Simulation summary

formula & symmetry & case & functional & remark & result & observed \\
\hline
TiNi$_8$ & I4/mmm, #139 & - & DFT-PBEsol & - & formation energy per atom -0.21 eV per atom & - \\
CdHg$_2$ZnTe$_4$ & P-42m, #111 & point defect Ga$_{Zn}$, 1 out of 4 & DFT-PBEsol & doubtful & substitution energy E$_{sub}$ 0.45 eV & - \\
Mn$_8$LiCo$_{15}$Si$_8$ & F-43m, #216 & - & PBEsol+DMFT & - & maximum PM-phase persistent d-shell moment 3.307 μB; largest instantaneous d-shell magnetic moment 3.501 μB & - \\
Pb$_5$S$_2$SeTe$_2$ & Imm2, #44 & - & DFT (LDA) & doubtful: it includes the strain energy of another functional's geometry & formation energy per atom -0.47 eV per atom & - \\
Mg$_2$Ag$_3$In & Cmmm, #65 & neutral point defect C$_{i}$, 36-atom host supercell, chemical potentials taken from the elemental phases & DFT-r2SCAN & - & ΔE$_f$ 3.37 eV & - \\
Sr$_6$TiO$_8$ & Fm-3m, #225 & - & SevenNet-l3i5+D3(BJ) (machine-learned potential) & - & bulk modulus B 93 GPa & - \\
Cd$_5$OS$_4$ & I-4m2, #119 & - & DFT-PBEsol & - & m$_h$* (harmonic average over directions) 0.244 m0; modulus of rigidity (Hill average) 16.53 GPa; VRH Young's modulus 45.86 GPa; elastic stiffness coefficient c$_{11}$ 101.7 GPa; elastic stiffness coefficient c$_{12}$ 48.41 GPa & - \\
InVO4 & Cmcm & - & DFT-r2SCAN & - & formation energy per atom -2.31 eV per atom & - \\
ZrNbRh$_6$ & P6$_3$/mmc, #194 & neutral point defect V$_{Nb}$, simulation box of 48 atoms & DFT-r2SCAN & - & average outward relaxation of the first-neighbor shell around the defect -0.025 Å; displacement d$_{max}$ of the most displaced host atom 0.066 Å & - \\
Cr2TeO6 & P42/mnm & (001) surface, 18.3 Å film & DFT-HSE06 & - & ionization potential 8.35 eV & - \\
Fe$_5$Co$_2$Pd$_2$Ni & P4/mmm, #123 & - & SevenNet-l3i5 (machine-learned potential) & - & elastic stiffness coefficient c$_{44}$ 84.74 GPa; Poisson's ratio from the Hill-averaged bulk and shear moduli 0.327 & - \\
Al$_3$BAsP$_3$ & Cm, #8 & - & DFT-r2SCAN & - & m$_h$* (harmonic average over directions) 0.301 m0; modulus of rigidity (Hill average) 61.34 GPa; VRH Young's modulus 152.1 GPa; mixing enthalpy with respect to Cm Al$_3$BAs$_4$ and Cm Al$_3$BP$_4$ -25.51 meV/atom; Poisson's ratio from the Hill-averaged bulk and shear moduli 0.240; theoretical Vickers hardness (H$_v$, empirical model) 9.262 GPa & - \\
In$_2$Se & Cmcm, #63 & (001) face, film thickness 15.0 Å & SOGGA & - & workfunction 4.13 eV & - \\
Ba$_3$Ca$_3$As$_2$P$_4$ & P-62m, #189 & - & PBEsol+D3 & doubtful: it includes the strain energy of another functional's geometry & formation energy per atom -1.15 eV per atom & - \\
Cu$_2$P & - & thin (111)-oriented layer, ~12 Å thick, outermost Cu replaced by Pd & HLE17 & - & average DOS within approximately ±0.2 eV of the Fermi level 0.514 states/eV per atom & - \\
Ti$_7$Co$_6$ & R-3m, #166 & - & DFT-PBEsol & - & a 4.865 Å; c lattice constant 24.56 Å; crystallographic density D$_x$ 6.815 g/cc; ⟨d$_{NN}$⟩ 2.463 Å; average distance between Co and its 12 nearest neighbours 2.579 Å & - \\
IrSbAs & P21/c & (110) surface, 8.5 Å film & HSEsol & - & workfunction 4.80 eV & - \\
V$_5$Cr$_4$ & I4/mmm, #139 & (100) face, film thickness 8.7 Å & MACE-MPA-0 (machine-learned potential) & - & surface energy γ 3.48 J m⁻² & - \\
Cu2Cr3SbSe8 & R-3m & neutral Se vacancy (next to 2 Cr, 1 Cu and 1 Sb), 28-atom cell & DFT-PBEsol & - & average DOS within approximately ±0.4 eV of the Fermi level 0.333 states/eV per atom; degree of spin polarisation around E$_F$ 55.61 %; M$_{tot}$ per cell 16.2 μB; largest local spin magnetic moment μ$_{spin}$ 2.808 μB & - \\
RbMgBi & P4/nmm, #129 & neutral point defect V$_{Mg}$, 24-atom host supercell, chemical potentials taken from the elemental phases & r²SCAN+rVV10 & doubtful: it includes the strain energy of another functional's geometry & ΔE$_f$ 2.35 eV & - \\
VWMoMn & F-43m, #216 & point defect Nb$_{V}$, 1 out of 8 & PBE0 & - & calculated widest gap in the density of states around E$_F$ 0.625 eV; calculated energy separation between the highest filled and lowest empty states 0.625 eV & - \\
MgCdTe2 & Pmc21 & - & GW (G0W0 from HSE06) & - & calculated widest gap in the density of states around E$_F$ 2.696 eV; calculated energy separation between the highest filled and lowest empty states 2.696 eV & - \\
K$_2$IrF$_6$ & P-3m1, #164 & - & r²SCAN0 & - & calculated energy separation between the highest filled and lowest empty states 3.249 eV; largest local spin magnetic moment μ$_{spin}$ 0.654 μB & - \\
Sc$_5$Ir$_3$ & P-1, #2 & - & r²SCAN+SOC & - & average DOS within approximately ±0.4 eV of the Fermi level 0.650 states/eV per atom & - \\
Ga3SeS2 & - & Pb substituting for Ga (site 4 of 6) in a sheet, 1 in 18 & DFT-PBEsol & - & calculated widest gap in the density of states around E$_F$ 1.200 eV; calculated energy separation between the highest filled and lowest empty states 0.000 eV & - \\
tavorite LiPVO$_4$F & - & point defect Ge$_{P}$, 1 out of 4 & DFT-PBEsol & - & average DOS within approximately ±0.4 eV of the Fermi level 0.362 states/eV per atom; degree of spin polarisation around E$_F$ 99.99 %; M$_{tot}$ per cell 7 μB; largest local spin magnetic moment μ$_{spin}$ 1.472 μB & - \\
Cs$_3$PtO$_4$ & I4/mmm, #139 & - & DFT-r2SCAN & - & a 6.813 Å; c lattice constant 7.797 Å & - \\
ZnHg$_3$S$_2$TeSe & Imm2, #44 & - & DFT-PBEsol & - & atomic volume 26.8 Å3/atom & - \\
V$_5$Ru$_2$ & C2/m, #12 & (001) face, film thickness 13.1 Å & HISS & - & calculated band-gap energy 0.00 eV & - \\
rocksalt SnSe & - & - & DFT (LDA) & - & atomic volume 25.6 Å3/atom & volume 27.27 Å³/atom (diffraction) \\
V$_4$WRu & P4/mmm, #123 & - & DFT-HSE06 & - & average DOS within approximately ±0.2 eV of the Fermi level 0.504 states/eV per atom & - \\
ScFeC$_2$ & P4/nmm, #129 & (100) face, film thickness 6.6 Å & r²SCAN+rVV10 & - & net magnetization 0.58 μB/atom & - \\